{"compound": "rhombohedral ScCd3AlO6", "space_group": "R3m", "method": "DFT-PBEsol", "bulk modulus [GPa]": 137}
{"compound": "In2Ga2SbAs3", "space_group": "P4mm", "method": "DFT-PBEsol", "bulk modulus [GPa]": 56}
{"compound": "rhombohedral GaSiP", "space_group": "R3m", "method": "DFT-r2SCAN", "bulk modulus [GPa]": 90}
{"compound": "monoclinic Pb3Zn2S5", "space_group": "C2/m", "method": "DFT-PBEsol", "bulk modulus [GPa]": 34}
{"compound": "TaAl2W6Ti3", "space_group": "Imm2", "method": "EAM (force field)", "remark": "doubtful: it relaxed to a cell whose proportions differ from the given one's by over 8%", "bulk modulus [GPa]": 204}
{"compound": "trigonal Ta3NbTi2C6", "space_group": "P3m1", "method": "PET-OMAD-S (machine-learned potential)", "bulk modulus [GPa]": 272}
{"compound": "cubic ZrRu2In", "space_group": "Fm-3m", "method": "PET-OMat-S (machine-learned potential)", "bulk modulus [GPa]": 170}
{"compound": "orthorhombic Mo4N3", "space_group": "Cmmm", "method": "PET-OMAD-S (machine-learned potential)", "bulk modulus [GPa]": 335}
{"compound": "orthorhombic aluminum phosphate (AlPO4)", "space_group": "Cmcm", "method": "DFT-PBEsol", "bulk modulus [GPa]": 127, "observed": "bulk modulus 118 GPa"}
{"compound": "cubic MgHfIrGa", "space_group": "F-43m", "method": "SevenNet-l3i5 (machine-learned potential)", "bulk modulus [GPa]": 130}
{"compound": "tetragonal Na2SrBiF", "space_group": "P4/mmm", "method": "PET-MAD-S 1.6 (machine-learned potential)", "bulk modulus [GPa]": 38}
{"compound": "orthorhombic Ca2TaNO3", "space_group": "Cmcm", "method": "SevenNet-0 (machine-learned potential)", "bulk modulus [GPa]": 124}
{"compound": "orthorhombic InGaAlP3", "space_group": "Pmm2", "method": "GFN1-xTB (tight binding)", "bulk modulus [GPa]": 72}
{"compound": "rhombohedral InAl4P4N", "space_group": "R3m", "method": "DFT-PBEsol", "bulk modulus [GPa]": 89}
{"compound": "rhombohedral Sr2AsCl", "space_group": "R-3m", "method": "AM05", "bulk modulus [GPa]": 32}
{"compound": "tetragonal ScPd5As", "space_group": "P4/mmm", "method": "DFT-PBEsol", "bulk modulus [GPa]": 170}
{"compound": "NaAg4I5", "space_group": "I4/mmm", "method": "GFN1-xTB (tight binding)", "bulk modulus [GPa]": 51}
{"compound": "In7AlP8", "space_group": "F-43m", "method": "PET-MAD-S 1.6+D3(BJ) (machine-learned potential)", "bulk modulus [GPa]": 68}
{"compound": "trigonal In2Ga2S3Te", "space_group": "P3m1", "method": "MACE-MPA-0+D3(BJ) (machine-learned potential)", "bulk modulus [GPa]": 36}
{"compound": "rhombohedral Na2LiWO3F3", "space_group": "R3", "method": "PET-OMAD-S (machine-learned potential)", "bulk modulus [GPa]": 49}
{"compound": "cubic Hf3InN4", "space_group": "Pm-3m", "method": "DFT-PBEsol", "bulk modulus [GPa]": 242}
{"compound": "RuCu5", "space_group": "Cmmm", "method": "DFT-PBEsol", "bulk modulus [GPa]": 190}
{"compound": "trigonal WMoN2", "space_group": "P3m1", "method": "PET-MAD-S 1.6 (machine-learned potential)", "bulk modulus [GPa]": 242}
{"compound": "CaZrP2O8", "space_group": "C2/m", "method": "DFT-PBEsol", "bulk modulus [GPa]": 67}